Within r2SCAN meta-GGA, Ba2DyTaO6 (space group I4/m) is found to have a volume per atom of 15.1 A^3/atom.
AlSiS3 (space group P-31m) was studied in r2SCAN+D4, where its total magnetic moment per atom equals 0.00 μB/atom.
Within r2SCAN meta-GGA, Sc2UO5F2 (space group P4/mmm) is found to have a volume per atom of 15.8 A^3/atom.
Within r2SCAN meta-GGA, Li2NiH4 (space group Cmce) is found to have a ΔEf of -0.30 eV per atom.
SrAcPt2Sb2 (space group P-3m1) was studied in GGA-PBEsol, where its ρph(300 K) along the highest-conductivity axis, with SOC equals 24.56 μΩ-cm, its resistivity anisotropy ρ_max/ρ_min with SOC equals 27.94, its Ziman electron-phonon resistivity at 77 K with SOC equals 7.84 μΩ-cm, its temperature coefficient of the phonon-limited resistivity at room temperature with spin-orbit coupling equals 0.343 % per K, its Drude electron collision time at room temperature with spin-orbit effects included equals 12.5 fs and its PBEsol plasma energy including spin-orbit coupling equals 3.28 eV.
NaAlSe2 (space group Fdd2) was studied in r2SCAN+rVV10, where its total magnetic moment per atom equals 0.00 μB/atom.
Within HSE06 hybrid DFT, Mo2Te3Se (space group P3m1) is found to have a computed band gap of 0.99 eV.
K2TiTe2Se (space group Cmc21) was studied in r2SCAN+rVV10, where its polar well depth equals 11.2 meV/atom and its barrier height ΔE for switching the polarization from +P to −P equals 11.2 meV/atom.
Hf3Mo3AlAs2 (space group P-62m) was studied in r2SCAN meta-GGA, where its ΔEf equals -0.59 eV per atom.
La2WO6 (space group Ccce) was studied in r2SCAN meta-GGA, where its computed band gap equals 3.60 eV.
RbBaBr3 (space group R3c) was studied in r2SCAN+rVV10, where its ΔEf equals -2.25 eV per atom.
Within phonons alone in r2SCAN, at 300 K, ZrTa2Tc2Os (space group P3m1) is found to have an electron mean free path λ at room temperature (r2SCAN) of 43.5 nm.
Within r2SCAN+rVV10, KBiP2Se6 (space group Pc) is found to have a total magnetic moment per atom of 0.00 μB/atom.
La3Ge2IBr2 (space group C2/m) was studied in r2SCAN+rVV10, where its ΔEf equals -1.55 eV per atom.
Within r2SCAN meta-GGA, Co4BeGaSi2 (space group P4/mmm) is found to have a shear modulus of elasticity of 120 GPa and a modulus of elasticity of 307 GPa.
Hf(SCN)2S (space group C2/m) was studied in r2SCAN+rVV10, where its volume per atom equals 21.3 A^3/atom.
Within GW (G₀W₀@r2SCAN), KSr(CO3)F (space group P-6m2) is found to have a computed band gap of 7.57 eV. Experiment gives it an optical gap of 6.36 eV (single crystal, UV transmission cut-off wavelength).
LaAlSi (space group I41md) was studied in PBEsol, fully quasi-harmonic, where its full-QHA αV/3 at room temperature (PBEsol) equals 10.4 ppm/°C.
KBa2Ge2Cl (space group Cmmm) was studied in phonons alone in PBEsol, at 300 K, where its electron MFP at room temperature equals 11.7 nm.
Ca2MgGaN3 (space group Cm) was studied in r2SCAN, for one domain at 0 K, where its abs(d33) equals 0.9 pC/N.
Within r2SCAN meta-GGA, Mg2HgAl (space group P4/mmm) is found to have a width of the photon-energy range with indefinite permittivity of 0.00 eV, a chroma √(a*² + b*²) of 6, a CIE 1976 lightness (L*) of 88, a CIELAB red–green component of 4, a color coordinate b* of -4 and a plasma energy (minimum over polarisation directions) of 8.70 eV.
Ca4Ga3Si5 (space group P-6m2) was studied in r2SCAN meta-GGA, where its ΔEf equals -0.48 eV per atom.
Within r2SCAN, of the electrons alone, at long wavelengths, KGeBr3 (space group R3c) is found to have a birefringence δ of 0.025 and a refractive index of 2.052.
Li8PbO6 (space group R-3) was studied in r2SCAN meta-GGA, where its effective hole mass mh* along the direction of largest mass equals 5.14 m0, its energy separation between the highest and second-highest valence bands at the VBM k-point equals 0.19 eV, its smallest vertical gap to the next band up among states near the conduction band edge equals 4.60 eV and its minimum VB1–VB2 splitting over states near the VBM equals 0.00 eV.
Within PBE+D3, ordered SbBr1.5Cl1.5 (space group R3) is found to have a CBM effective mass of 0.83 m0.
Within PBEsol, quasi-harmonic to first order, Mo4PdP5 (space group P63/mmc) is found to have a mean linear thermal expansivity at room temperature calculated with the PBEsol functional of 6.4 ppm/°C, a PBEsol mean coefficient of linear thermal expansion (CLTE) between 300 and 1000 K of 7.2 ppm/°C, a PBEsol Grüneisen parameter γ at room temperature of 1.64 and a PBEsol thermal pressure coefficient at room temperature of 4.10 MPa/K.
Within HSE06, on the structure from r2SCAN+rVV10, InAlSb2 (space group P3m1) is found to have a high-frequency dielectric constant (HSE06) of 11.00.
Li3BeTeCl3 (space group R3m) was studied in HSE06 hybrid DFT, where its computed direct band gap equals 4.89 eV.
RbAu5 (space group P6/mmm) was studied in r2SCAN, from the optical spectrum, where its conduction-electron plasma energy equals 5.21 eV.
Within r2SCAN, quasi-harmonic to first order, calcite-type AlBO3 is found to have an average linear CTE at room temperature (r2SCAN) of 5.3 ppm/°C, a mean linear CTE (300–1000 K, r2SCAN) of 7.2 ppm/°C and a Grüneisen γ (300 K, r²SCAN) of 1.17.
Within r2SCAN meta-GGA, LiCd2SbTe (space group P-4m2) is found to have a D_calc of 5.53 g cm⁻³ and an E_coh of 2.14 eV per atom.
Within r2SCAN with independent particles and HSE06's gap, where absorption reaches 1 per μm, Mg3P2 (space group Ia-3) (remark: 0.64 eV above the gap) is found to have an absorption onset (α = 1 μm⁻¹) of 2.89 eV.